Crystal  Space group  System  observed  Method  Remark  Result
MnPTe3  C2/m, monoclinic  (001) in-plane biaxial strain of -2%  -  rev-vdW-DF2  -  density of states within about 0.2 eV of the Fermi level 0.462 states/eV per atom; largest spin moment on one atom 2.339 μB; energy relative to the unstrained cell 5.061 meV/atom; mean in-plane stress, positive in tension -1.505 GPa
La3TiAl2O9  P4/mmm, tetragonal  -  -  GGA-PBEsol  -  volume 11.2 Å³/atom
BaAu4Sb2  R-3m, rhombohedral  -  -  PET-OMAD-S (machine-learned potential)  -  energy of formation -0.34 eV/atom
PtRuGeSi  Pm  on the lattice of PtNiGeSi  -  PW91  -  density of states within about 0.2 eV of the Fermi level 0.569 states/eV per atom
IrAl3  R-3m  -  -  PET-OMat-S (machine-learned potential)  -  volume 15.5 Å³/atom
hexagonal NiSe  P63/mmc  at 7.5 GPa  -  WC  -  calculated band gap 0.00 eV
alpha-cristobalite silicon(IV) oxide  -  -1.5% strain applied along the [001] axis  unstrained SiO2 (cristobalite, P41212): static permittivity = 3.81 (ceramic, microwave frequency)  GGA-PBE  -  static permittivity 4.0
Cd3In2SiO8  Cm  -  -  LAK  -  calculated band gap 0.52 eV
Sr2ZrMoO6  P4/mmm, tetragonal  -  -  GGA-PBE  doubtful: it includes the strain energy of another functional's geometry  energy of formation -2.99 eV/atom
Cu2CdSnO4  P-3m1, trigonal  -  -  MACE-MPA-0 (machine-learned potential)  -  bulk modulus 99 GPa
HfZr3O8  Pmm2  +2% biaxial strain in the (100) plane  -  GGA-PBEsol  -  hole mass (harmonic mean over directions) 1.206 m_e; energy relative to the unstrained cell 7.167 meV/atom; mean in-plane stress, positive in tension 5.260 GPa
CaCdF4  R-3m, rhombohedral  (10-10) in-plane biaxial strain of +0.75%  -  GLLB-SC  -  calculated smallest direct gap 8.024 eV
CdS  R-3m  on the lattice of MnS  -  GGA-PBE  -  mean distance to the nearest neighbour 2.565 Å; mean distance from the Cd site to its 6 nearest neighbours 2.565 Å
Zr4Al2CN  P-3m1, trigonal  lattice parameters set to Ti4Al2CN values  -  rev-vdW-DF2  -  calculated band gap 0.00 eV
chalcopyrite CGSe  -  -  volume = 21.76 Å³/atom (293 K, diffraction)  revPBE+D3(BJ)  -  volume 21.6 Å³/atom
GaY3N4  P-43m, cubic  -  -  HSE  -  calculated smallest direct gap 1.479 eV
In3Al3PAs5  P3m1, trigonal  (0001) in-plane biaxial strain of +1.5%  -  HSE06@PBE  -  calculated band gap 1.31 eV
Ti3Ta2Pt4Cu  P4mm, tetragonal  -  -  MACE-MPA-0 (machine-learned potential)  without LO-TO splitting  top optical phonon 267 cm-1
LaLuO3  P3m1  +2% biaxial strain in the (0001) plane  -  GGA-PBEsol  without LO-TO splitting  top optical phonon 518 cm-1
chromous fluoride (CrF2)  P2_1/c, monoclinic  -  ordered moment = 3.96 μB (for Cr, 4.2 K)  GGA-PBE  -  largest spin moment on one atom 4.061 μB
VSi  Fm-3m, cubic  -  -  PET-OMAD-S (machine-learned potential)  without LO-TO splitting  top optical phonon 436 cm-1
CoIr  P6_3/mmc, hexagonal  -  -  DFT-LDA  not the ground state  calculated band gap 0.00 eV
CsKHCl  P4mm, tetragonal  +1.2% strain applied along the [001] axis  -  SevenNet-l3i5 (machine-learned potential)  -  volume 34.3 Å³/atom
Au4GaPb  R3, rhombohedral  -  -  rSCAN  -  density of states within about 0.2 eV of the Fermi level 0.344 states/eV per atom
Si2CGe  Cm, monoclinic  (001) plane strained biaxially by +2%, remaining dimensions unchanged  -  GGA-PBEsol  doubtful  energy relative to the unstrained cell 9.592 meV/atom
Ta4RuS8  P-3m1, trigonal  -  -  MACE-MPA-0 (machine-learned potential)  doubtful: it includes the strain energy of another functional's geometry  energy of formation -0.89 eV/atom
potassium metaantimonate (KSbO3)  Pnma, orthorhombic  (100) in-plane biaxial strain of -1.2%  -  HSE06@PBE  doubtful: a single step from semilocal orbitals may not be sound here  calculated smallest direct gap 0.591 eV
Sn3PbSe2Te2  I4/mmm, tetragonal  (001) plane strained biaxially by +3%, remaining dimensions unchanged  -  DFT-LDA  -  longest distance from Se to its first shell of neighbours 3.140 Å
WC-type tantalum(IV) carbide  P-6m2, hexagonal  -  TaC (Fm-3m): volume = 11.04 Å³/atom (diffraction)  DFT-LDA  -  volume 11.1 Å³/atom
SnZrS2Se2  -  sheet  -  HSE  doubtful: so small a gap may close between the k-points  calculated band gap 0.10 eV
HfSi2O6  C222  -  -  DFT-LDA  -  volume 16.7 Å³/atom
Pb2NbZrO6  Fm-3m, cubic  -  -  MACE-MPA-0 (machine-learned potential)  -  longitudinal speed of sound in a polycrystal 5.192 km/s; transverse speed of sound in a polycrystal 2.352 km/s; elastic Debye temperature 325.0 K